crystal	space group	case	method	theoretical band gap [eV]	measured
sudovikovite (platinum(IV) selenide)	-	ε_[11-20] = -1%, uniaxial	MN12-L	0.00	PtSe2 (1T, P-3m1): band gap 0.62 eV (film, bilayer, scanning tunneling spectroscopy)
Al4Se3Te3	Cm, No. 8	-	HSE06 hybrid DFT	2.98	-
SSb2SeTe	C2/m, No. 12	-	r2SCAN+D3(BJ)	0.00	-
PtS2Se4Ta2	P3m1, No. 156	same cell size and shape as HfTa2S2Se4	optB88-vdW	0.00	-
Co5NiSn6	Cmmm, No. 65	-	PBEsol+DMFT	0.00	-
AsP2SeY4	P2/m, No. 10	-	HSE06 hybrid DFT	0.00	-
Hg5S8Zn3	Pm, No. 6	same cell size and shape as Zn3Cd5S8	DFT (PBEsol)	0.18	-
Hf2SnSiO8	P2/m	-	MS1	2.82	-
C3H5AuClN	P21/m, No. 11	under 1 GPa	rVV10	3.13	-
Br3CsCu2	Cmcm, No. 63	-	DFT (PBEsol)	1.74	optical gap 3.89 eV (powder, photoluminescence excitation peak at room temperature)
Al7Co5	Amm2, No. 38	[100]–[010] shear strain: +4.5%	HISS	0.00	-
FeMnO3	P21/m	at 4 GPa	HSE06 hybrid DFT	0.54	-
L10 iron platinum	-	-	TM	0.00	-
R-phase NiTi	P-3, No. 147	ε_[0001] = +0.5%, uniaxial	HSE06 hybrid DFT	0.00	unstrained NiTi (austenite, Pm-3m): band gap 0 eV (metallic, no gap)
Fe3Ni2	P-3m1	-	rSCAN	0.00	-
AgCuO	P21/m, No. 11	-	r2SCAN meta-GGA	0.62	-
YAlGeO5	Pbam	+3% biaxial strain in the (010) plane	HSE06 hybrid DFT	5.68	-
Zr2N2O	I4/mmm	+3% biaxial strain in the (100) plane, other dimensions held	evGW0@r2SCAN	3.00	-
C2CoLa2	I4/mmm, No. 139	-	PBEsol+DMFT	0.00	-
Cu3Fe7Ni2Pd2	P4mm	-	r2SCAN meta-GGA	0.00	-
tetragonal perovskite strontium hafnium oxide	-	+1.5% strain along [110], no Poisson relaxation	SCAN+rVV10	4.52	unstrained SrHfO3 (cubic perovskite, Pm-3m): band gap 6.1 eV
Nb2O5 (diniobium pentoxide)	P-1, No. 2	under 16 GPa	rev-vdW-DF2	2.13	Nb2O5 (amorphous) at ambient pressure: band gap 3.4 eV
Co5Mo	Cmmm, No. 65	(100) biaxial strain, ε = +3%	DFT (PBEsol)	0.00	-
Fe4GaGeIr2	P-4m2, No. 115	-	HSEsol	0.00	-